DFT results

NaH4BO4 in P21/c, at 1 GPa / PET-OMAD-S+D3(BJ) (machine-learned potential) / volume: 8.0 Å3/atom; vs expt.: NaH4BO4 (P21/c) at ambient pressure: volume = 8.88 Å³/atom (diffraction)
NbMoReWS8 in Pmm2, -1% biaxial strain in the (010) plane / DFT-LDA / volume: 16.5 Å3/atom
Mg2Br3I in P3m1, No. 156 / vdW-DF-cx / volume: 29.2 Å3/atom
Ga2Si2O7 in Fd-3m, No. 227, at 6 GPa / DFT (PBEsol) / volume: 8.5 Å3/atom
La4InSnSi4 in P4/m, at 3 GPa / DFT (PBE) / volume: 24.4 Å3/atom
Ti8Si5Ge3 in Cm, No. 8 / revTPSS / volume: 15.0 Å3/atom
MnFe2PdNi12 in R-3m, No. 166 / PET-OMat-S (machine-learned potential) / volume: 11.3 Å3/atom
Ba2PbSn3O9 in P4/mmm / MACE-MPA-0 (machine-learned potential) / volume: 14.4 Å3/atom
BaSrSi4 in I-4m2, No. 119, (001)-plane biaxial strain: +0.75% / DFT (PBEsol) / volume: 23.8 Å3/atom
HfZr2TiSe8 in P-4m2, No. 115 / DFT (PBE) / volume: 23.5 Å3/atom
HfZrSi2O8 in C222 / DFT (PBE) / volume: 11.6 Å3/atom
gallium(II) sulfide in I4/mcm, No. 140, at 2 GPa / MACE-MPA-0 (machine-learned potential) / volume: 20.5 Å3/atom; vs expt.: GaS (P63/mmc) at ambient pressure: volume = 21.57 Å³/atom (diffraction)